r2SCAN gives tetragonal HfAgTe in P4/nmm (remark: the magnetic order is undecided) a maximum local magnetic moment of 0.19 μB, a saturation magnetic polarisation J_s of 0.07 T and a modulus of the electron spin polarization P(E_F) of 9 %. r2SCAN gives monoclinic Ir₇Co₂Mn in Pm a maximum local magnetic moment of 3.62 μB, a saturation magnetic polarisation J_s of 0.11 T, a modulus of the electron spin polarization P(E_F) of 13 % and a FM stabilisation energy against the most favourable competing order of -75 meV per magnetic atom. r2SCANh gives triclinic V₇NbAg₇GdO₈F₃₂ in P1 (remark: the magnetic order is undecided) a maximum local magnetic moment of 6.87 μB, a saturation magnetic polarisation J_s of 0.14 T and a FM stabilisation energy against the most favourable competing order of 0.0 meV per magnetic atom. HSE06 gives orthorhombic TcSrO₃ in Pnma a maximum local magnetic moment of 1.61 μB, a saturation magnetic polarisation J_s of 0.00 T and a FM stabilisation energy against the most favourable competing order of -298 meV per magnetic atom. In the lab, it shows an ordered moment of 1.9 μB (perovskite, powder, for Tc, earlier experiment).